DFT results

rhombohedral AuInS2 in R-3m
functional: WC
remark: doubtful: it includes the strain energy of another functional's geometry
heat of formation: -0.38 eV per atom

hexagonal InNi3, -0.8% axial strain in the [1-100] direction
functional: HISS
remark: doubtful: the cell isn't fully relaxed
cell volume per atom: 14.5 A^3/atom

hexagonal CHfRuW in P-6m2
functional: r²SCAN
ab-plane electron-phonon resistivity at 300 K: 26.00 μΩ·cm
c-axis electron-phonon resistivity at 300 K: 104.3 μΩ·cm
electron-phonon interaction constant lambda: 0.522
conduction-electron mean free path at 300 K: 4.260 nm

tetragonal Br2Cl4Rb2Ti in I4/mmm, (001) biaxial strain, ε = +1.6%
functional: PET-OMat-S+D3(BJ) (machine-learned potential)
elastic strain energy: 0.795 meV/atom
half-trace of the in-plane stress tensor (compression negative): 0.261 GPa

tetragonal AgRh2Sc in P4/mmm
functional: PET-OMat-S (machine-learned potential)
cell volume per atom: 16.1 A^3/atom

RbAgTe in P63/mmc
functional: r2SCANh
theoretical band gap E_g: 1.34 eV

monoclinic Br3LiSn in P21/m
functional: r²SCAN
one-third of the trace of the high-frequency dielectric tensor: 3.852
zero-frequency electronic refractive index (directional average): 1.962

trigonal SSe2Zn3 in P31m
functional: PET-MAD-S 1.6 (machine-learned potential)
cell volume per atom: 21.7 A^3/atom

tetragonal Mn2Ti in I4/mmm
functional: PET-OMat-S (machine-learned potential)
cell volume per atom: 12.4 A^3/atom
experiment: Mn2Ti (P63/mmc): volume 13.38 Å³/atom (diffraction)

orthorhombic AlAs2Ga2N in Imm2, +1.5% axial strain in the [100] direction
functional: GAM
lowest optical-branch frequency at the BZ center (negative for an imaginary mode): 80.31 cm-1

trigonal IrLiO2 in P-3m1
functional: GGA-PBEsol
remark: without LO-TO splitting
highest phonon wavenumber at q = 0 (without LO–TO splitting): 528 cm-1

Ba6SrCa2Zn3 in Cmm2, +3% biaxial strain in the (001) plane
functional: HSE06
remark: doubtful
elastic strain energy: 6.835 meV/atom

full-Heusler AlFe2Ta, (110) biaxial strain, ε = +0.8%
functional: PET-OMat-S (machine-learned potential)
cell volume per atom: 13.0 A^3/atom

HfGe2N4 in I-42d
functional: r2SCAN+D3(BJ)
cell volume per atom: 11.5 A^3/atom

CdSbI in P21/m
functional: PET-OMAD-S+D3(BJ) (machine-learned potential)
remark: doubtful
lowest optical-branch frequency at the BZ center (negative for an imaginary mode): 13.34 cm-1

monoclinic BaO12SrTa4 in P2/m
functional: HSE06
remark: doubtful: the cell and its end members may not have kept one structure
energy of mixing ΔE_mix (reference states: BaTa2O6 and SrTa2O6, both in space group Pbam): 3.917 meV/atom

In2ZnGeN4 in Pm, on the lattice of In2ZnSnN4
functional: GGA-PBEsol
remark: without LO-TO splitting
highest phonon wavenumber at q = 0 (without LO–TO splitting): 627 cm-1

hexagonal Ni5Pt in P-6m2
functional: GGA-PBEsol
magnetization M: 0.61 μ_B/atom

tetragonal In2Se4Zn in P-42m, +2% equibiaxial strain in (001), other strain components zero
functional: r2SCAN+D4
elastic strain energy: 5.931 meV/atom
half-trace of the in-plane stress tensor (compression negative): 1.687 GPa

delafossite AgAlO2 in R-3m, (10-10) biaxial strain, ε = +1.5%
functional: AM05
theoretical band gap E_g: 1.32 eV
experiment: unstrained AgAlO2 (3-layer polytype, R-3m): band gap 3.2 eV (powder, diffuse reflectance)

ZrTiFeAl3 in R3m
functional: EAM (force field)
remark: doubtful: it relaxed to a cell whose proportions differ from the given one's by over 8%
single-crystal elastic constant C44: 36.10 GPa
Poisson's ratio (Hill): 0.343
longitudinal sound velocity v_l (polycrystalline): 6.029 km s⁻¹
aggregate shear-wave velocity V_S: 2.950 km s⁻¹
elastic Debye temperature θ_D: 388.0 K

monoclinic Ta2TiW2 in C2/m
functional: HSE06
remark: without LO-TO splitting
highest phonon wavenumber at q = 0 (without LO–TO splitting): 221 cm-1

NTi, (111) biaxial strain, ε = -2%
functional: GFN1-xTB (tight binding)
remark: without LO-TO splitting
highest phonon wavenumber at q = 0 (without LO–TO splitting): 307 cm-1

trigonal HfO6SbY in P312
functional: GGA-PBEsol
static k value: 16.6

Hg4S3Se in I4/mmm
functional: r²SCAN
lowest optical-branch frequency at the BZ center (negative for an imaginary mode): 39.14 cm-1

hexagonal BiS2Ti in P-6m2, shear strain of +5.4% between the [11-20] and [0001] directions
functional: r²SCAN
average nearest-neighbor distance: 2.552 Å
shortest bond length from Bi to its first coordination sphere: 2.829 Å
longest center-to-vertex distance in the Bi coordination polyhedron: 2.829 Å

tetragonal AlAuBa2O4 in P4/mmm
functional: LAK
harmonic mean of the directional hole effective masses: 1.459 m_0

monoclinic Ge2STe3 in Cm, (001) biaxial strain, ε = +0.8%
functional: r2SCAN+D3(BJ)
remark: doubtful: a label or description may not fit the structure that was computed
elastic strain energy: 0.621 meV/atom
half-trace of the in-plane stress tensor (compression negative): 0.390 GPa

hexagonal Al2B6Mg in P6/mmm
functional: PET-OMat-S (machine-learned potential)
single-crystal elastic constant C44: 44.33 GPa
Poisson's ratio (Hill): 0.234

monoclinic CaMg3Se4 in Cm
functional: HSE03
theoretical band gap E_g: 3.31 eV

Ba3SrGa4Si4 in P-6m2
functional: LDA
remark: doubtful: it includes the strain energy of another functional's geometry
energy of mixing ΔE_mix (reference states: SrGaSi and BaGaSi, both in space group P-6m2): 5.921 meV/atom

tetragonal AgInSn in P42/mmc
functional: PET-MAD-S 1.6 (machine-learned potential)
heat of formation: 0.03 eV per atom